pristine RuAl(110), surface Al atom (bonded to 6 Ru and 3 Al, and to 2 Si of the adsorbate; level with the adsorbate-free surface's top heavy atom) beside reacted trisilylamine (split into H4NSi3 (on Al and Ru) and 5 × H (on Ru)), θ = 1.00 nm⁻² | PBEsol ΔSCF on r²SCAN+rVV10 geometries (remark: its lab check passed, but had no case like this; other products may be lower) | ΔBE(Al 2p3/2) vs. the substrate peak 0.54 eV
pristine TiN(100), reaction [C2H5O]* + HfCl4 → Cl* + [C2H5O]HfCl3 at a full inhibitor layer of ethanol (bound by EtOH → C2H5O* + ½ H2; 6.7 per nm²), less one molecule per cell,, supercell area 1.78 nm², p_gas = 10 Pa | transition-state theory on optB88-vdW//r²SCAN+rVV10 (remark: not checked against measurements; from a constrained structure, not a true saddle; the constraint may raise the top; the products lie above the transition state; with estimated vibrations) | Arrhenius Ea of the reaction from the adsorbed state at 250 °C 0.52 eV | log10 of the forward rate constant from the adsorbed state (s⁻¹) at 250 °C 7.6 | log10 of the reaction probability at 250 °C -3.4
bixbyite In2O3, substitutional N impurity at the O site, +3 charge state with 2 unpaired electrons, N displaced from the lattice site on relaxation | r2SCAN | minimum nitrogen–oxygen separation within the combined coordination environment of N and its starting site 1.28 Å | minimum nitrogen–indium separation within the combined coordination environment of N and its starting site 2.32 Å | N–In distance for the 2nd nearest In atom among the neighbors of N and of its initial site 2.56 Å | 3rd shortest N–In distance, counting neighbors of N and of its unrelaxed position 2.60 Å | d(N–In) for the 4th closest In atom among the neighbours of N and of its initial site 3.26 Å
a regular In-O bond near the interface of amorphous SiO2 on amorphous InGaZnO4 (model 2), 0.4 Å into the amorphous SiO2 from interface 1, total charge 0, reaction: In-O + H2O → In-OH + H-O | HSE06 + transition-state theory with a kT/h prefactor (remark: one path at one site in one model; the bonds that change differ from those named; an end point may not be fully relaxed; may include a change elsewhere in the stack; the start differs between HSE06 and r2SCAN; not checked against measurements) | log10 of the ZPE-corrected forward rate constant in s⁻¹ at 125 °C -15.6 | log10 of the ZPE-corrected forward rate constant in s⁻¹ at 400 °C -3.7
wurtzite Al0.67Sc0.33N with substitutional Mg on 12.5% of cations, charge-compensated by N vacancies on 4.17% of the N sublattice, no applied stress, one SQS realization with cell contents Al26Sc16Mg6N46 | HSE06 on r²SCAN+rVV10 geometries (remark: this method missed its lab check) | calculated band-gap energy (counting any defect levels) 2.31 eV
α-WB (space group I41/amd), r2SCAN structure | PBEsol | average Fermi velocity 7.03 ×10⁵ m/s
amorphous oxide with a metal composition of In:Ga:Zn = 1:1:2, O atom (bonded to 1 Ga and 2 Zn at 1.83 to 1.93 Å), quenched structure 4, no defects | r2SCAN (remark: such values missed their lab check; a learned potential made the glass) | C_Q(¹⁷O) 5.24 MHz | ηQ 0.36
gaseous Al(OSiH3), name: (siloxo)aluminium | ωB97M-V//ωB97X-D3(BJ) | Al 3s contribution to the hole orbital after ionisation without geometry relaxation 73 % | Al 3p contribution to the hole orbital after ionisation without geometry relaxation 13 % | O 2p contribution to the hole orbital after ionisation without geometry relaxation 6 % | RMS radius of the orbital vacated by vertical ionization 1.6 Å
amorphous oxide with a metal composition of In:Ga:Zn = 1:3:6, Zn atom (neighbours O at 2.01, 2.04, 2.05 and 2.33 Å; H at 1.64 Å; nearest metal Zn at 2.67 Å; 1.64 Å from the defect) at interstitial H (charge -1; as H on metal; nearest metals Zn at 1.6 Å, Zn at 1.7 Å, Zn at 2.7 Å, Zn at 3.0 Å and Zn at 3.0 Å) | LAK on r²SCAN geometries (remark: such values missed their lab check; a learned potential made the glass; usually not the lowest form at this charge; the sign means little, as η is near 1) | ⁶⁷Zn quadrupole coupling C_Q (eQV_zz/h) -20.2 MHz | ηQ 0.90
amorphous SiO2 film surface with an areal OH density of 4.1/nm², reaction O-[C4H12NSi]* + Hf(OtBu)4 → O-Hf(OtBu)3* + [C4H12NSi]OtBu (Hf(OtBu)4 = tetrakis(tert-butoxo)hafnium) at a full inhibitor layer of bis(dimethylamino)dimethylsilane (bound by SiMe2(NMe2)2 + H* → SiC4H12N* + C2H7N; 2.1 per nm²), simulation cell cross-section 1.45 nm² | r²SCAN+rVV10 (remark: not checked against measurements; one patch of a glass that a learned potential made; the slab has a lower form) | ETS relative to the separated reactants 1.99 eV | ΔE_rxn (separated reactants → adsorbed products) 1.28 eV | ΔE_rxn (separated reactants → separated products) 0.22 eV
4H-SiC, vacancy–F defect pair (V_Si–F_C), 4H polytype, charge -2, spin 1/2, on the hexagonal site of Si and the quasi-cubic site of C, about C1 symmetry, nucleus: Si with 4 C at 1.84 to 1.89 Å, 1.84 Å from the atom with the most spin | r²SCAN on HSE06 geometries (remark: the isotropic part lacks core polarization) | Fermi-contact hyperfine coupling a for silicon-29 30.9 MHz | anisotropic part b of the silicon-29 hyperfine interaction (where A∥ = a + 2b) 0.71 MHz
amorphous In-Ga-O (In:Ga = 1:1) containing one interstitial O2 molecule, at a void-edge site hosting molecular O2 (S = 1) at q = 0, neither O coordinated to a metal | HSE06 (relaxed in HSE06) (remark: a learned potential made the glass; not checked against measurements, and a related check on crystals missed; one site in one model) | (0/−2) CTL below the CBM 0.14 eV | (0/−1) CTL below the CBM 0.43 eV | (−1/−2) CTL below the CBM -0.16 eV
MoSi2 (space group I4/mmm), free-standing 0.77 nm diameter [001] nanowire, 27 atoms per repeat, as Mo9Si18 | r2SCAN (remark: this method missed its lab check on elements' work functions) | work function Φ 4.45 eV
zinc and titanium co-doped GaN, hexagonal BN-like polymorph with planarity enforced, 16.7% and 16.7% of cation sites respectively, no applied stress, one SQS realization with cell contents Ga32Zn8Ti8N48 | LDA (remark: not checked against measurements) | energy above the wurtzite phase 293.9 meV per formula unit
hydroxylated m-HfO2(001) [7.6 bridging OH nm⁻²], etch step *Hf + *OH + HF(g) + H2O(g) → *Hf-F + H2O(g) + H2O(g) (HF turning OH into H2O, with H2O as the proton's relay), 1.06 nm^2 surface supercell | r²SCAN+rVV10 (remark: not checked against measurements; a better way to the gas may need less; a lower path may exist; the barrier may be largely the molecule's release from another site) | overall barrier including desorption (largest rise from any state to a later one) 1.98 eV
reaction Ni(Me-amd)* + H* → Ni* + HMe-amd* on Ni-terminated δ-Ni2Si(100) (axes b < a < c), HMe-amd: N,N'-dimethylacetamidine, Me-amd: N,N'-dimethylacetamidinate | harmonic transition-state theory on RPBE//rev-vdW-DF2 (remark: the saddle is only one stage's, and another may be higher; DFT didn't follow the whole path) | log10 of the forward reaction rate per site in s⁻¹ at unit coverages and 200 °C 5.6 | log10 of the forward reaction rate per site in s⁻¹ at unit coverages and 300 °C 6.9 | log10 of the forward reaction rate per site in s⁻¹ at unit coverages and 400 °C 7.8 | log10(k_rev/s⁻¹) at 300 °C, per site at unit coverages 7.6
gaseous WHCl2, name: dichlorohydridotungsten | r²SCAN-D4//ωB97X-D3(BJ) (remark: not checked against measurements) | VIE 8.26 eV | AIE 8.00 eV | electron affinity (vertical) 1.43 eV | adiabatic electron affinity 1.75 eV | VDE of the anion 2.22 eV
Al(CH3)* on Ru(10-15), cell cross-section 1.35 nm^2 | r²SCAN+rVV10//rev-vdW-DF2 (remark: not checked against measurements; at best metastable in rev-vdW-DF2) | average formation energy per adsorbate with respect to solid Al, CH4 gas and H2 gas, 7.4 adsorbates/nm² -1.46 eV | average formation energy per adsorbate with respect to solid Al, CH4 gas and H2 gas, 10.3 adsorbates/nm² -1.17 eV
Na3Cu4S4 (space group Pbam), axes c < a < b | r2SCAN | cell length a 7.226 Å | b-axis lattice constant 14.424 Å | c 3.708 Å [experimental value: a = 7.163, b = 14.624, c = 3.771 Å (diffraction, on the paper's own axes)]
Ge-I, As–As defect pair (As_Ge–As_Ge), at the measured lattice, charge 0, atom: As with 3 Ge at 2.47 Å, part of the defect | r²SCAN ΔSCF (remark: such values missed their lab check; one k-point can split like atoms by about 0.3 eV) | As 3d XPS chemical shift vs. As on the Ge site (q = +1) -0.98 eV | initial-state term of ΔEB(As 3d) (reference: As on the Ge site, defect charge +1) -1.05 eV | final-state component of the As 3d CLS (vs. As_Ge with q = +1) 0.07 eV
aqueous cleavage of the Ge-Ge bond of Ge(GeH3)(OH)2-GeH3 (a cluster model of germanium) by water (helped by ethylenediamine), explicit solvation by 3 further H2O, 1 mol dm⁻³ etchant, by an associative mechanism | LC-ωPBE-D3(BJ)/SMD//B3LYP-D4 (remark: this method missed its lab check; in ωB97M-V/SMD it lies below a neighboring minimum, so is no barrier from that side) | relative Gibbs energy of TS1 (Ge-O bond forming and H transfer, 25 °C, separated reactants taken as zero) 49.1 kJ/mol
rhombohedral ZnInGaO4 (space group R3m), substitutional Li impurity at the Ga site, orientationally averaged, ordered configuration, -2 charge state, without scattering by free carriers | r²SCAN + T-matrix and Boltzmann transport (remark: this method missed its lab check on dopants that give free carriers; the defect's scattering is probably a little low; the real, disordered material conducts heat much less well) | threshold defect concentration (10% decrease in lattice thermal conductivity κ_lat, 300 K) 5.7e+19 per cm³
hexagonal Y (space group P6_3/mmc), 1/3[1-100](0001) slip | r2SCAN (remark: not checked against measurements) | unstable stacking-fault energy, relaxed only along the normal 198 mJ/m² | u_max/u_slip on the γ-line, with relaxation only perpendicular to the slip plane 0.6 | peak restoring shear stress from the GSFE curve, normal-only relaxation 2.55 GPa | generalized stacking fault energy (GSFE) at the end of the slip path, relaxed only normal to the fault plane 140 mJ/m²
clean Si0.25Ge0.75(001)-(2×1) with ain-plane = a_Si (ε = −3.0%), reaction AsH3(g) → AsH2* + H* (dissociative adsorption) at the two atoms of one dimer (bare Si and bare Si), periodic surface cell, 2.36 nm² | RPBE//r²SCAN+rVV10 (remark: not checked against measurements; one random arrangement of the alloy) | E_ads of the unreacted molecule (negative = bound) -0.30 eV | energy of the product relative to the separated reactants -1.70 eV
hydrolysis of the Ga–N bond in the GaN cluster model GaCl2(H2O)-NH2 by H2O in aqueous solution, neat H₂O, hydrolytic route, 3 added explicit H₂O | ωB97M-V/SMD//B3LYP-D4 (remark: this method missed its lab check; includes the metal's uptake of water; the metal may hold too few waters) | reactant complex (RC) electronic energy relative to infinitely separated reactants -35.0 kJ/mol | ΔE_elec(TS, Ga–N cleavage) vs. separated reactants 9.3 kJ/mol | electronic energy of the post-reactive complex measured from the reactants at infinite separation -45.0 kJ/mol
CH3C(CH2)(CH3)NH2* dissociation to CH3C(CH2)2NH2* and H* on the Mo/N termination of β-Mo2N(001) | rev-vdW-DF2 | C-H bond length in the transition state (breaking bond) 1.50 Å | magnitude of the imaginary vibrational wavenumber at the saddle point, slab kept rigid 1058 cm⁻¹ | transition-state net Bader charge of the adsorbate -0.70 e | ZPE difference between transition state and initial state -0.20 eV
hexagonal GaAs (space group P6_3mc), IDB* configuration of the (10-10) inversion domain boundary | r2SCAN | expansion normal to the fault plane 0.077 Å
single Ni atom adsorbed on a suspended 2H-WSe2 monolayer | r²SCAN+rVV10 (remark: not checked against measurements) | binding energy of the free neutral atom to the sheet (positive if bound) 2.60 eV
insertion reaction IrH(CO)4 + SiH2 → Ir(SiH3)(CO)4 in the gas phase | CCSD(T)//ωB97X-D3(BJ) (remark: the same calculation in ωB97M-V missed its lab check on transition metals' reaction enthalpies) | ΔrH(298 K) -263.0 kJ/mol
a Si dangling bond (backed by two N and one O) near the interface of Si2N2O on Si(001), 3.5 Å into the amorphous Si2N2O from interface 1, total charge 0, reaction: Si-H + H′2 → Si-H′ + HH′ | RPBE (remark: one path at one site in one model; not checked against measurements) | forward reaction barrier 1.88 eV | barrier height for the reverse reaction 2.51 eV | reaction energy (negative = exothermic) -0.63 eV
perovskite cell of 8 SrTiO3 units with co-substitution of 2 Sr by La and 2 Ti by Al, one quasi-random cell, stress-free, space group Amm2, pseudocubic axes a ≤ b ≤ c | r²SCAN+rVV10 (remark: not checked against measurements) | a-axis length 3.862 Å | b lattice parameter 3.870 Å | c 3.870 Å | V/Z 57.85 Å3 | average bond angle at the anions bridging octahedra 170.3 deg | maximum angular distortion of the unit cell from 90° 0.1 deg
substitutional N at the Ir site 2.3 Å below the Al/Ir-terminated IrAl(110) surface, N does not stay on-site when relaxed | RPBE on rescaled rev-vdW-DF2 geometries (remark: the same calculation in rev-vdW-DF2 missed its lab check on pure metals) | reaction energy of N-for-Ir substitution by NH3 gas, with 3/2 H2(g) and solid Ir as by-products 3.77 eV | segregation energy relative to the equivalent site 4.4 Å below the surface (negative if this site is favored) -0.38 eV